First-principles data

Q: What does a fit to the RPA's screening (on r2SCAN's bands) give for PbGeS₂ in Pmc2₁, no. 26?
A: The inverse screening length μ is 1.24 Å⁻¹.

As measured, Sb2Te3 (R-3m) has a volume of 31.97 Å³/atom (302 K, diffraction).
Q: What does vdW-DF-cx give for tellurantimony (diantimony tritelluride)?
A: The atomic volume is 31.9 A^3/atom.

Task: estimate the evGW0 from r2SCAN result for NaAg23S8F8 in P1.
Answer: evGW0 direct band gap 1.57 eV

Q: What does a search for other structures (r2SCAN, from learned potentials' guesses) give for the Zr-Ni-Ga compound Zr₃NiGa₃ in C2/m, no. 12?
A: The relative energy of the lowest competing CSP structure (this crystal = 0) is 20 meV/atom.

Task: estimate the r2SCAN+rVV10 result for hexagonal InGaO3 in P63/mmc.
Answer: m*_DOS,e 0.22 m_0, hole density-of-states effective mass 7.78 m_0, minimum energy separation to the next conduction band for states near the CBM 1.93 eV, lightest principal electron mass 0.22 m_0, m*_e along the heaviest axis 0.23 m_0 and splitting between the spin-up and spin-down conduction band minima 0.00 eV

Q: What does HSEsol give for the calcium nickel scandium selenide Ca₇NiSc₁₆Se₃₂ in C2/m, no. 12 (remark: the magnetic order is undecided)?
A: The site magnetic moment (max.) is 1.60 μB and the magnetization is 0.02 T.

Task: estimate the LDA result for the (201) surface of La-Rh-Cd compound La₂Rh₂Cd in P4/mbm, no. 127.
Answer: WF 3.42 eV

Q: What does r2SCAN give for the Ca-Fe-Ni compound Ca₂Fe₂Ni₁₅ in R3̄m, no. 166?
A: The lowest E_f (antisite pair) is 0.04 eV.

Task: estimate the r2SCAN+D4 result for ZrGe₁₆Si₁₅S₄₈ in P1, no. 1.
Answer: mass density 2.81 g/cc and E_hull (compound itself excluded from the hull) 40 meV/atom

Task: estimate the r2SCAN result for GaBa₄SbO₈ in Cmmm, no. 65.
Answer: mass density 6.54 g/cc, E_hull (compound itself excluded from the hull) -25 meV/atom and cohesive energy (E_coh) 5.18 eV atom⁻¹

Q: What does r2SCANh give for the bismuth indium telluride Bi₃InTe₆ in R3m, no. 160?
A: The magnetic moment is 0.00 Bohr magnetons per atom.

Task: estimate the r2SCAN result for the (100) surface of TiGeO4 in Cmmm.
Answer: ionisation energy 7.82 eV